Calculated properties

crystal	symmetry	system	method	volume per atom [Å³ per atom]	expt.
HfGeS	P4/nmm, #129	-	r2SCAN	17.4	volume 17.25 Å³/atom (diffraction)
In2GaN2As	P3m1	-	LDA	17.3	-
Mo2SnP	Pmn21	-	r2SCAN	16.9	-
BeMg3S4	P-43m, #215	-	r2SCAN	20.4	-
Sr2TiAlO6	Fm-3m, #225	-	SCAN	11.4	-
BaMgPd2Zn2	P-3m1, #164	-	PET-OMAD-S (machine-learned potential)	20.9	-
diindium pentatelluride	C2/m, #12	+0.75% uniaxial strain along [010]	r2SCAN+D3(BJ)	34.9	unstrained In2Te5 (C2/c): volume 35.19 Å³/atom (diffraction)
GeSi3	Pmm2	-	rSCAN	20.7	-
Zr6Ag3Al2In	Cmmm, #65	-	r2SCAN	19.9	-
silver indium diselenide	R-3m, #166	-0.75% biaxial strain in the (11-20) plane	r2SCAN+D4	22.1	unstrained AgInSe2 (I-42d): volume 27.27 Å³/atom (diffraction)
ZnAl2HfN4	I-42m, #121	-	BEEF-vdW	12.2	-
CuIn2	Fm-3m, #225	-	HSE06	21.3	-